First-principles data

At the r2SCAN level, Ba3IrO5 in Immm shows a density of 7.57 g/cm³, an energy above competing phases of 21 meV/atom, a cohesive energy of 5.32 eV/atom and a states at Fermi level of 0.24 per eV per atom.
According to r2SCAN, Sc2AgSi2 in P4/mbm, tetragonal has a volume of 17.8 Å³/atom.
According to Meep, on r2SCAN, L10 titanium aluminide has a wire-grid extinction ratio at 248 nm of 37.3 dB and a wire-grid transmittance at 248 nm of 43 %.
At the HSE06 level, barium hydroxide iodide (Ba(OH)I) in Pnma, orthorhombic shows a calculated least direct gap of 5.17 eV.
At the r2SCAN+U, at 300 K with vibrations level, monoclinic vanadium sesquioxide shows a volume at 300 K with vibrations by r2SCAN+U of 10.23 Å³ per atom. In the lab, it shows a volume of 10.01 Å³/atom (diffraction).
At the r2SCAN+rVV10 level, Cs6HgO2(20-21) in P-31m, trigonal shows a work function of 1.78 eV.
According to AMSET without the carriers' screening of phonons (r2SCAN's bands fitted to HSE06's, with spin-orbit coupling), lithium chloride (LiCl) in P6_3mc, hexagonal has a mobility of holes at 600 K by AMSET of 1 cm²/(V s), a peak power factor with holes at 600 K by AMSET of 2.5 μW/(cm K²), a Seebeck coefficient with 10¹⁹ holes per cm³ at 600 K by AMSET of 528 μV/K, a peak figure of merit with holes at 600 K for an assumed lattice of 0.13, a mobility of holes at 600 K by AMSET along the second-best axis of 1 cm²/(V s) and a rate at which polar phonons scatter holes in the pure crystal at 600 K of 677.3 per ps.
According to G0W0 from r2SCAN, C15 HfW2 in Fd-3m, cubic has a narrowing of the bands at the Fermi level by G0W0 from r2SCAN of 2 %, an occupied bandwidth by G0W0 from r2SCAN of 8.25 eV and a quasiparticle weight Z at the Fermi level by G0W0 from r2SCAN of 0.735.
According to r2SCAN, Ti4SiN3(10-10) in P6_3/mmc, hexagonal has a surface energy of 1.65 J/m2.
According to Boltzmann equation in r2SCAN+rVV10, Ca2In2S5 in P-3m1, trigonal has a share of the lattice thermal conductivity that is tunnelling between modes at 300 K by the Boltzmann equation in r2SCAN of 1.96 %, a ratio of the best direction's lattice thermal conductivity to the worst's at 300 K by the Boltzmann equation in r2SCAN of 5.59, a lattice thermal conductivity in r2SCAN with dispersion forces at 300 K in the worst direction of 1.89 W/(m K), a mean width of the phonons, as a share of their frequency, in r2SCAN with dispersion forces at 300 K of 1.2 % and a mean lattice thermal conductivity at 300 K by the Boltzmann equation in r2SCAN of 7.69 W/(m K).
At the HSE06 level, Sc2SnI2 in R-3m shows a calculated least direct gap of 0.98 eV.
At the HSE06 level, Ho3CoO6 in R-3, rhombohedral (remark: 4f levels left out) shows a calculated band gap of 4.48 eV.
According to r2SCAN, the (010) surface of Hf2O in Pnnm has a work function of 3.91 eV.
At the HSE06 level, MgCd2Se3 in Imm2 shows a calculated least direct gap of 2.11 eV, a calculated band gap with spin-orbit coupling of 1.99 eV, a density of 4.80 g/cm³ and an energy above competing phases of 3 meV/atom.
At the r2SCAN level, Sc5Pb3 in P6_3/mcm, hexagonal shows a density of 7.24 g/cm³, an energy above competing phases of -71 meV/atom, a cohesive energy of 4.16 eV/atom and a states at Fermi level of 0.56 per eV per atom.
According to Boltzmann equation in r2SCAN, Mg3MnTe4 in P-3m1 (temperature: 300, grain: 50) has a mean width of the phonons, as a share of their frequency, at 300 K by the Boltzmann equation in r2SCAN of 5.51 % and a share of the lattice thermal conductivity that is tunnelling between modes at 300 K by the Boltzmann equation in r2SCAN of 14.08 %.
According to r2SCAN, CrTiVS4 in Cm, monoclinic has a calculated band gap of 0.15 eV.
At the Boltzmann equation in r2SCAN+rVV10, with La's mass set to 209 level, LaY3S6 in P2_1/m, monoclinic (temperature: 300, mass of: La, mass: 209.0) shows a share of the lattice thermal conductivity that is tunnelling between modes at 300 K by the Boltzmann equation in r2SCAN, with one element's mass changed of 5.75 %, a share of the heat-carrying phonons' scattering that is by four-phonon collisions at 300 K by the Boltzmann equation in r2SCAN, with one element's mass changed of 3.6 %, a free path beyond which half of the heat is carried at 300 K by the Boltzmann equation in r2SCAN, with one element's mass changed of 41.4 nm, a lattice thermal conductivity along a at 300 K by the Boltzmann equation in r2SCAN, with one element's mass changed of 2.46 W/(m K), a lattice thermal conductivity along b at 300 K by the Boltzmann equation in r2SCAN, with one element's mass changed of 4.69 W/(m K) and a lattice thermal conductivity along c at 300 K by the Boltzmann equation in r2SCAN, with one element's mass changed of 3.22 W/(m K).
According to Boltzmann equation in the hybrid HSE06, LaAsP4 in P2_1/m, monoclinic (temperature: 300) has a mean lattice thermal conductivity at 300 K by the Boltzmann equation in HSE06 of 4.88 W/(m K), a lattice thermal conductivity in its worst direction at 300 K by the Boltzmann equation in HSE06 of 2.72 W/(m K), a ratio of the best direction's lattice thermal conductivity to the worst's at 300 K by the Boltzmann equation in HSE06 of 2.33, a mean width of the phonons, as a share of their frequency, at 300 K by the Boltzmann equation in HSE06 of 1.00 % and a share of the lattice thermal conductivity that is tunnelling between modes at 300 K by the Boltzmann equation in HSE06 of 1.68 %.
According to r2SCAN, BaIn2Sb4 in Pnma has a formation energy of -0.51 eV/atom.
At the r2SCAN+rVV10 level, FeTiSbO6 in P4_2nm, tetragonal shows a quadrupole coupling of ¹²¹Sb of 1.90 mm/s.
At the a calculation of effective masses (r2SCAN on HSE06's structure, without spin-orbit coupling) level, ordered Mg0.75Zn0.25S in P-43m, cubic shows a density-of-states mass of the electrons of 0.27 mₑ, a density-of-states mass of the holes of 4.58 mₑ, a mean hole mass of 1.37 mₑ, an electrons' least distance to the next band, among the states near their edge of 0.56 eV, an electron mass in the lightest direction of 0.27 mₑ and an electron mass in the heaviest direction of 0.27 mₑ.
According to r2SCAN+rVV10, AgCdSb(110) in F-43m, cubic has a work function of 4.63 eV.
At the r2SCAN level, Na3Pt4Ge4 in I-43m, cubic shows a net magnetic moment of 0.00 μB/atom.
According to G0W0 from r2SCAN, with spin-orbit coupling where it matters, averaged at 300 K, over all directions, wurtzite-derived Zn3WN4 has a mean hole mass by G0W0 of 1.40 mₑ.
According to Boltzmann equation in r2SCAN+rVV10, ScInS3 in Cmc2_1, orthorhombic has a share of the lattice thermal conductivity that is tunnelling between modes at 300 K by the Boltzmann equation in r2SCAN of 2.27 %, a ratio of the best direction's lattice thermal conductivity to the worst's at 300 K by the Boltzmann equation in r2SCAN of 5.82, a lattice thermal conductivity in r2SCAN with dispersion forces at 300 K in the worst direction of 1.40 W/(m K), a mean width of the phonons, as a share of their frequency, in r2SCAN with dispersion forces at 300 K of 1.8 % and a mean lattice thermal conductivity at 300 K by the Boltzmann equation in r2SCAN of 5.16 W/(m K).
At the r2SCAN level, Cr3N2 in R-3c shows a volume of 9.8 Å³/atom.
At the r2SCAN level, Ag2CdGeTe4 in I-42m shows a bulk modulus of 43 GPa.
At the r2SCAN+rVV10 level, BiScO4 in I4_1md, tetragonal shows a change of the mean refractive index with pressure of -8.66 10⁻³ per GPa, a largest stress-optic coefficient of 6.30 per TPa, a largest acousto-optic figure of merit for longitudinal sound of 9.58 10⁻¹⁵ s³/kg and a largest Brillouin figure n⁷p²/ρv of 1083.6 10⁻⁹ m² s/kg.
According to r2SCAN, CuAlSnS4 in Imma, orthorhombic has a lattice thermal conductivity along a at 300 K by the Boltzmann equation in r2SCAN of 6.28 W/(m K), a lattice thermal conductivity along b at 300 K by the Boltzmann equation in r2SCAN of 6.59 W/(m K), a lattice thermal conductivity along c at 300 K by the Boltzmann equation in r2SCAN of 5.92 W/(m K), a free path beyond which half of the heat is carried at 300 K by the Boltzmann equation in r2SCAN of 117.5 nm, a mean lattice thermal conductivity with one isotope of each element at 300 K by the Boltzmann equation in r2SCAN of 6.32 W/(m K) and a share of the heat-carrying phonons' scattering that is by four-phonon collisions at 300 K by the Boltzmann equation in r2SCAN of 7.5 %.
At the r2SCAN level, the (10-12) surface of BABF (BaAl(BO3)F2) in P-62c, hexagonal shows a surface energy of 0.74 J/m2.
According to r2SCAN, the (110) surface of Ca2HgZnS4 in I-42m has a surface energy of 0.46 J/m2.